Cd<sub>3</sub>Sn<sub>2</sub>STe<sub>4</sub> (R3m, No. 160) by rMS-RPBEl → volume 36.3 Å³/atom
cadmium thioindate (CdIn<sub>2</sub>S<sub>4</sub>) (I4/m, No. 87) by PBEsol → volume 25.1 Å³/atom; vs experiment: CdIn2S4 (Fd-3m): volume 22.48 Å³/atom (diffraction)
Zr2HfN (P63/mmc) by HSEsol → volume 17.4 Å³/atom
RhCr (Pmma, No. 51), under 2 GPa pressure by BLYP → volume 13.3 Å³/atom
barium yttrium oxide (BaY<sub>2</sub>O<sub>4</sub>) (Cmcm, No. 63) by HSE06 → volume 15.7 Å³/atom
MgSnSe2 (R-3m) by PBEsol → volume 23.6 Å³/atom
CuAlTe2 (P-4m2) by PBEsol+D3 → volume 26.2 Å³/atom
IrNbTi<sub>2</sub> (P4<sub>2</sub>/mmc, No. 131) by r2SCAN → volume 16.1 Å³/atom
In<sub>3</sub>BN<sub>3</sub>P (P3m1, No. 156), -1% (11-20) biaxial strain by MACE-MPA-0 (machine-learned potential) → volume 15.3 Å³/atom
Ga<sub>2</sub>InN<sub>3</sub> (Imm2, No. 44), -1% (100) biaxial strain by PBEsol → volume 12.4 Å³/atom
Ga<sub>3</sub>RuMg<sub>2</sub> (R-3m, No. 166) by PBEsol → volume 16.3 Å³/atom
Ag<sub>3</sub>Au (P-6m2, No. 187) by r2SCAN → volume 17.4 Å³/atom
3R β-CuCNS, ε_[11-20] = +2%, uniaxial by PBEsol → volume 16.7 Å³/atom; vs experiment: unstrained CuCNS (Pbca): volume 16.53 Å³/atom (diffraction)
MgNa<sub>2</sub>SiS<sub>4</sub> (I-42m, No. 121) by PBEsol → volume 19.7 Å³/atom
ordered W<sub>0.5</sub>Mo<sub>0.5</sub>Ru (Pmmm, No. 47) by LDA → volume 14.1 Å³/atom
BiAg<sub>3</sub>Te<sub>4</sub> (I4/mmm, No. 139) by PBEsol → volume 26.0 Å³/atom
NaSbSe<sub>2</sub> (R-3m, No. 166), -0.75% (11-20) biaxial strain by PET-OMat-S (machine-learned potential) → volume 26.2 Å³/atom
CuPtLaCa (Amm2, No. 38) by HSE06 → volume 24.8 Å³/atom
cubic cadmium peroxide (Pa-3, No. 205), -3.6% (110) biaxial strain by PBEsol → volume 12.0 Å³/atom
AlBN2 (R3m), +1% biaxial strain in the (0001) plane by r2SCAN → volume 8.3 Å³/atom
Mo<sub>7</sub>Ti (P4/mmm, No. 123), -2% (001) biaxial strain by N12 → volume 15.0 Å³/atom
Al<sub>2</sub>Fe<sub>2</sub>La<sub>2</sub>C (C2/m, No. 12) by PBEsol → volume 18.1 Å³/atom
AgIrCaBaN (Imma, No. 74), -0.5% (001) biaxial strain by BEEF-vdW → volume 23.2 Å³/atom
SnNi<sub>4</sub>SiO<sub>8</sub> (F-43m, No. 216), under 4 GPa pressure by PBEsol → volume 9.9 Å³/atom
In<sub>2</sub>CaS<sub>3</sub>O (Cm, No. 8) by PBEsol → volume 20.8 Å³/atom
ZrRu2In (Fm-3m) by LDA → volume 16.1 Å³/atom
rock-salt stannous selenide (Fm-3m, No. 225) by LDA (remark: doubtful: the cell's symmetry or starting geometry may have kept it from a lower structure) → volume 25.6 Å³/atom; vs experiment: volume 27.27 Å³/atom (diffraction)
CdAsS<sub>2</sub>Br (C2/m, No. 12) by MACE-MPA-0 (machine-learned potential) → volume 25.4 Å³/atom
SrCa3Zn2 (P4mm) by PBEsol → volume 30.5 Å³/atom
ordered Cd<sub>0.5</sub>Hg<sub>0.5</sub>Te (R3m, No. 160) by r2SCAN → volume 35.4 Å³/atom
CuPtZr<sub>4</sub> (Cmmm, No. 65) by PBEsol → volume 19.1 Å³/atom
NbZrCN (R3m) by r2SCAN+rVV10 → volume 11.7 Å³/atom